Computed values

At the DFT-r2SCAN level, rutile NbO2 shows an electronic density of states near the Fermi level (within about 0.2 eV) of 0.492 states/eV per atom.

According to DFT-PBE, OsRu3As8 (C2/m) has a me* of 0.74 mₑ.

At the mBJ level, In4P3As (Amm2) (+4.5% shear strain between [100] and [001]) shows a calculated smallest direct gap of 0.905 eV.

According to DFT-PBE, orthorhombic Hf2TaC3 (Immm, No. 71) has an electronic density of states near the Fermi level (within about 0.2 eV) of 0.224 states/eV per atom.

According to r²SCAN+rVV10, tetragonal Rb2Mg2SbBi (P4mm, No. 99) (-2% [001] uniaxial strain) has a calculated smallest direct gap of 1.226 eV.

According to DFT-PBEsol, rhombohedral Ta2Si4C5 (R-3m, No. 166) (at a pressure of 3 GPa) has an electronic density of states near the Fermi level (within about 0.4 eV) of 0.178 states/eV per atom.

According to PW91, rock-salt BaS (Fm-3m) (+1% uniaxial strain along [110]) has an elastic strain energy of 0.546 meV atom⁻¹ and an axial stress under uniaxial loading (tensile positive) of 0.552 GPa.

At the DFT (LDA) level, B2 CoAl (Pm-3m) shows an electronic density of states near the Fermi level (within about 0.2 eV) of 0.432 states/eV per atom and an average Fermi velocity of 3.239 10⁵ m/s.

According to DFT-PBE, orthorhombic TaVO4 (Cmmm, No. 65) (ε_biax = +1.6% in the (001) plane) has a unit-cell parameter a of 6.723 Å, a cell length b of 6.849 Å, a c-axis lattice parameter of 3.006 Å, a density ρ of 7.100 g/cc, an avg. NN distance rNN of 2.013 Å and a smallest first-neighbour distance of tantalum of 2.010 Å.

According to PBE+U, rhombohedral NaLuCo6O8 (R-3, No. 148) has a magnetic moment of 0.00 μB per atom.

At the DFT-PBEsol level, rhombohedral CuHP2O6 (R32, No. 155) (remark: doubtful) shows an electronic density of states near the Fermi level (within about 0.2 eV) of 0.084 states/eV per atom.

According to PET-OMAD-S (machine-learned potential), trigonal ordered In0.5Al0.5Sb (P3m1, No. 156) (ε_biax = -1% in the (0001) plane) has a V/N of 31.3 Å3/atom.

At the DFT-PBEsol level, trigonal HgTiCO (P3m1, No. 156) (constrained to the HgZrCO lattice) shows a minimum optical phonon frequency ω_min at the Γ point (imaginary modes negative) of -62.23 cm^-1.

At the DFT-PBEsol level, NiAs-type CrTe (P63/mmc) (spins alternating (0001) planes) shows a unit-cell parameter a of 4.051 Å, a c-axis lattice parameter of 5.872 Å, a density ρ of 7.148 g/cc and an avg. NN distance rNN of 2.761 Å. When CrTe (NiAs type (B8), P63/mmc) is measured, a = 3.98, c = 6.21 Å.

According to HSE06@PBE, a sheet of WAsBr (+2% biaxial strain in its plane) (remark: doubtful) has an E_vac − E_VBM of 5.98 eV.

According to DFT-PBE, CdCl2 (Fm-3m) has a calculated smallest direct gap of 2.452 eV. Experimentally, CdCl2 (R-3m) has a band gap of 6.4 eV (single crystal, near-normal-incidence reflectance).

According to DFT-PBE, SnSi2C3 (Cm) has a unit-cell parameter a of 16.98 Å, a cell length b of 3.260 Å, a c-axis lattice parameter of 5.676 Å, a density ρ of 4.728 g/cc, an avg. NN distance rNN of 1.935 Å and a ∠(a, c) of the conventional cell of 109.5 degrees.

At the HSE06@PBE level, orthorhombic GaB2AsSb2 (Imm2, No. 44) shows a calculated smallest direct gap of 1.871 eV.

At the DFT-PBE level, cubic Zr4Co7Ge6 (Im-3m, No. 229) (+1% [001] uniaxial strain) shows a V/N of 14.4 Å3/atom.

At the PET-OMat-S (machine-learned potential) level, rhombohedral VNbCN (R3m, No. 160) shows a formation energy of -0.73 eV atom⁻¹.

At the DFT-PBEsol level, L10 PdPt (P4/mmm, No. 123) shows an electronic density of states near the Fermi level (within about 0.2 eV) of 1.787 states/eV per atom and an average Fermi velocity of 3.437 10⁵ m/s.

At the PET-OMat-S (machine-learned potential) level, rhombohedral ordered Zr0.4Ti0.6N (R-3m, No. 166) (+1% [1-100] uniaxial strain) shows a V/N of 10.7 Å3/atom.

According to DFT-HSE06, monoclinic KLaZrTiO6 (P2/m, No. 10) (at a pressure of 3 GPa) has a calculated smallest direct gap of 3.993 eV.

According to WC, a nanosheet of ZrPtS2Se2 (ε = +4.5% along the shortest lattice translation, zero transverse strain) has a me* of 0.41 mₑ.

At the DFT-PBE level, HfSiO4 (Cmmm) (-1.2% biaxial strain in the (100) plane) shows a unit-cell parameter a of 6.413 Å, a cell length b of 6.484 Å, a c-axis lattice parameter of 2.936 Å, a density ρ of 7.361 g/cc, an avg. NN distance rNN of 1.857 Å and a smallest first-neighbour distance of silicon of 1.788 Å. In the lab, unstrained HfSiO4 (hafnon, zircon type, I41/amd) shows a density of 7 g/cm³.

According to DFT-PBE, Sc2PCl3 (P4/mmm) (on the lattice of Sc2PBr3) has an avg. NN distance rNN of 2.670 Å and an average distance from the Cl site to the atoms in its nearest-neighbour shell of 2.675 Å.

According to DFT-HSE06, WS3 (P4/ncc) (at 3 GPa) has a calculated energy band gap of 0.88 eV.

According to DFT-r2SCAN, Ag3VO4 (C2/c) (-1.5% biaxial strain in the (001) plane) (remark: doubtful) has a me* of 1.44 mₑ.

At the HSE06@PBE level, rhombohedral BaHfN2 (R3m, No. 160) shows a calculated energy band gap of 2.73 eV. As measured, BaHfN2 (P4/nmm) has a band gap of 2.17 eV (polycrystal, optical absorption edge).

At the PET-MAD-S 1.6 (machine-learned potential) level, orthorhombic InAuS (Cmme, No. 67) shows a V/N of 28.7 Å3/atom.

According to DFT-PBE, cubic ordered Ba0.5Ca0.5TiO3 (Fm-3m, No. 225) (constrained to the BaSrTi2O6 lattice) has an avg. NN distance rNN of 2.160 Å and a mean distance between the calcium site and the 12 closest atoms of 2.821 Å.

According to DFT-PBE, rhombohedral PtPdSi4 (R-3m, No. 166) has an electronic density of states near the Fermi level (within about 0.2 eV) of 0.460 states/eV per atom.